Calculations on CaZrO3 (calcium zirconium oxide) [#99] with PBEsol yield a formation energy per atom of -3.3 eV/atom. Experimentally, CaZrO3 (Pnma) has a formation enthalpy of -1767 kJ/mol, or -3.662 eV/atom (298 K, Kubaschewski's thermochemical tables). With SevenNet-0 (machine-learned potential), we obtain for HfNbO6Pb2 [#225] a formation energy per atom of -2.2 eV/atom. Calculations on CuZn2O3 [P63mc] with SevenNet-0 (machine-learned potential) yield a formation energy per atom of -1.1 eV/atom. Calculations on cubic tungsten(VI) oxide with r²SCAN (remark: doubtful: it includes the strain energy of another functional's geometry) yield a formation energy per atom of -2.2 eV/atom. In experiments on it, the formation enthalpy is -843 kJ/mol (ReO3 type). With rev-vdW-DF2, we obtain for MoReSe8W2 [#25] a formation energy per atom of -0.5 eV/atom. Calculations on Ir2Pt2GeSi3 [Pm] with rSCAN (remark: doubtful: it includes the strain energy of another functional's geometry) yield a formation energy per atom of -0.7 eV/atom. Calculations on LuYAl2O6 [P4/mmm] with PBE (remark: doubtful: it includes the strain energy of another functional's geometry) yield a formation energy per atom of -3.1 eV/atom. Calculations on Cu2La [#191] with PBEsol yield a formation energy per atom of -0.2 eV/atom. With PBE, we obtain for AsGaInP [#160] a formation energy per atom of -0.3 eV/atom. Calculations on Hg3Mg2SeTe4 [#160] with PBE yield a formation energy per atom of -0.5 eV/atom. Calculations on C2TaZr [#166] with revPBE yield a formation energy per atom of -0.9 eV/atom. With PBE+U, we obtain for Li5NiF8 [C2/m] a formation energy per atom of -2.8 eV/atom. Calculations on InO3Ti [#161] with MACE-MPA-0 (machine-learned potential) yield a formation energy per atom of -2.3 eV/atom. Calculations on YPdZnAl [F-43m] with PBE yield a formation energy per atom of -0.6 eV/atom. Calculations on ordered Co2Si0.75Ge0.25 [#6] (spins ferromagnetic) with PBEsol (remark: doubtful) yield a formation energy per atom of -0.5 eV/atom. With rev-vdW-DF2, we obtain for LiPd2Sn [#225] a formation energy per atom of -0.5 eV/atom.